Compound	Symmetry	Case	Functional	Remark	Result	experimental value
η-AuSn4	Ccce, No. 68	-	MACE-MPA-0 (machine-learned potential)	-	atomic volume 26.2 Å3/atom	AuSn4 (Aea2): volume 24.84 Å³/atom (diffraction)
lanthanum yttrium lutetium oxide La2YLuO6	Pm, No. 6	-	PBE	-	minimum distance from Lu to its nearest neighbors 2.183 Å; maximum distance from Lu to its first-shell neighbors 2.370 Å	-
ZnS2O5	Pbcn	-	r2SCAN	-	atomic volume 12.5 Å3/atom	-
InAlSb2	P3m1	-1% biaxial strain in the (0001) plane	PET-OMAD-S (machine-learned potential)	-	atomic volume 31.3 Å3/atom	-
face-centered cubic Pd	-	-	WC	-	elastic stiffness constant C44 82.91 GPa; Poisson's ratio (Hill) 0.376; longitudinal wave speed cL in a polycrystal 4.805 km/s; transverse wave speed cT in a polycrystalline solid 2.142 km/s; elastic Debye temperature θD 293.6 K	C44 71.6 GPa (fcc), Poisson's ratio 0.375, longitudinal speed of sound 4540 m/s (fcc, 293 K), transverse speed of sound 1932 m/s (polycrystal, 293 K), Debye temperature 275 K (fcc, 298 K, calorimetric)
niobium molybdenum telluride NbMoTe4	Pmma, No. 51	pressure: 2 GPa	rVV10	-	atomic volume 26.0 Å3/atom	-
KRbCd2F6	Fm-3m	-	rSCAN	doubtful: it includes the strain energy of another functional's geometry	formation energy from the elements -2.69 eV per atom	-
barium titanium vanadium oxide Ba2TiVO6	P4/mmm, No. 123	-	SevenNet-l3i5 (machine-learned potential)	-	lowest zone-centre optic mode frequency (negative when imaginary) -238.8 cm-1	-
scandium yttrium aluminum arsenide Sc2YAlAs4	Pmmm, No. 47	pressure: 5 GPa	PBEsol	-	density of states within about 0.2 eV of the Fermi energy 0.134 states/eV per atom	-
Pt3TeSSe4	-	2D sheet, uniaxially strained by +0.8% along a shortest lattice vector	PBE	doubtful	valence band maximum below the vacuum level 5.75 eV	-
manganese iodide MnI2	-	2D sheet, uniaxially strained by -2% along a shortest lattice vector	PBE	-	valence band maximum below the vacuum level 5.16 eV	-
ruthenium nickel germanide RuNiGe2	Pmc2_1, No. 26	(001) plane strained biaxially by +1.2%	r2SCAN	-	atomic volume 14.2 Å3/atom	-